Calculated properties

DFT (r2SCAN) predicts that Au2In3Sn2 [I4mm] has a density of states within about 0.2 eV of the Fermi energy of 0.413 states/eV per atom.
GW (G0W0 from PBE) predicts that h-boron nitride [P63/mmc] (uniaxial strain ∥ [1-100]: +1.5%) has a calculated band gap of 5.0 eV. Experimentally, unstrained BN (hexagonal, P63/mmc) has a band gap of 5.8 eV (298 K).
DFT (PBEsol) gives antiperovskite Ba3SnO (uniaxial strain ∥ [001]: -3%) an atomic volume of 31 Å³/atom. In the lab, unstrained Ba3SnO (Pm-3m) shows a volume of 32.34 Å³/atom (diffraction).
hybrid DFT (HSE06) predicts that Li2Ga2SiS6 [Cc] has an atomic volume of 21 Å³/atom.
DFT (r2SCAN) predicts that the Ru-Co-Ni compound Ru3Co3Ni [I4mm] ((001)-plane biaxial strain: -4.5%) has a density of states within about 0.2 eV of the Fermi energy of 1.022 states/eV per atom, a spin polarisation of the electronic states near the Fermi level of -14.21 % and a largest single-site spin moment (m_max) of 2.019 μ_B.
DFT (r2SCAN) predicts that SrYAgSe3 [Cmcm] has an a-axis length of 4.183 Å, a b-axis length of 13.82 Å, a c-axis lattice parameter of 10.71 Å, a density of 5.594 g/cm3 and an average distance from each atom to its closest neighbor of 2.743 Å.
PET-OMat-S (machine-learned potential) gives ordered Hf0.2Zr0.8Zn [P4/mmm] (remark: without LO-TO splitting) a highest optical phonon frequency at Γ of 191 1/cm.
PBEsol+DMFT gives ordered Al0.5Ga0.5Ni3 [P4/mmm] a max. long-lived d moment (PM state) of 0.162 μ_B, a maximum short-time (τ = 0) d-shell moment of 1.012 μ_B and a quasiparticle mass enhancement of 1.697.